{"formula": "rhombohedral Cs3MoO3", "sg": "No. 148", "case": "compare: mixture", "xc": "PBE against the same mixture", "E(compound) − E(competing-phase mixture) in DFT-PBE [meV per atom]": 96}
{"formula": "monoclinic Y3Sn2Si", "sg": "No. 12", "xc": "r²SCAN", "magnetization M [μB/atom]": 0.0}
{"formula": "orthorhombic Cs2Zn2BeSe4", "sg": "No. 21", "xc": "r2SCAN+rVV10", "magnetization M [μB/atom]": 0.0}
{"formula": "hexagonal LiSnN", "sg": "No. 186", "xc": "HSE", "theoretical electronic band gap [eV]": 1.4}
{"formula": "tetragonal rubidium perchlorate", "sg": "No. 125", "xc": "r²SCAN", "mean atomic volume [Å3/atom]": 17, "experimental value": "RbClO4 (Pnma): volume = 16.82 Å³/atom (diffraction)"}
{"formula": "CoGeTe", "sg": "P21/c", "xc": "r²SCAN", "heat of formation [eV atom⁻¹]": -0.1}
{"formula": "triclinic NiCoF6", "sg": "No. 2", "xc": "r2SCAN+U", "mass density [g cm⁻³]": 4.25}
{"formula": "tetragonal Hf2Pd2Sn", "sg": "No. 127", "xc": "r²SCAN", "heat of formation [eV atom⁻¹]": -0.7}
{"formula": "rhombohedral KYb(CO3)2", "sg": "No. 148", "xc": "the free ion's multiplets", "free-ion μ_eff of the f ion at 300 K [μB]": 4.5}
{"formula": "RbBeNbO4", "sg": "P63", "xc": "r²SCAN", "heat of formation [eV atom⁻¹]": -2.7}
{"formula": "monoclinic InPaO4", "sg": "No. 13", "xc": "r2SCAN+rVV10", "magnetization M [μB/atom]": 0.0}
{"formula": "Cs2LiFeO4", "sg": "I-4", "xc": "r2SCAN+rVV10", "mean atomic volume [Å3/atom]": 17}